Calculated properties

[MACE-MPA-0 (machine-learned potential)] Al2Ta3Ti3C4 (P3m1): average volume per atom = 13 Å³/atom
[DFT-LDA] Zn2SeTe (Pmc21), Pm order with 67% unlike pairs: average volume per atom = 24 Å³/atom
[DFT (PBE)] Co3Hf3Sb4 (I-43d): average volume per atom = 19 Å³/atom
[vdW-DF-C09] rock-salt ZnO (Fm-3m): average volume per atom = 10 Å³/atom; vs lab value: ZnO (P63mc): volume = 11.90 Å³/atom (293 K, diffraction)
[r2SCAN meta-GGA] Zr2SiGe (Pmmm): average volume per atom = 19 Å³/atom
[DFT-LDA] monoclinic HfO2 (P21/c): average volume per atom = 11 Å³/atom; vs lab value: volume = 11.53 Å³/atom (diffraction)
[PET-OMat-S (machine-learned potential)] Sn2Co2NbSc (R3m): average volume per atom = 19 Å³/atom
[PET-OMat-S (machine-learned potential)] TiNiPr2O6 (Fm-3m): average volume per atom = 12 Å³/atom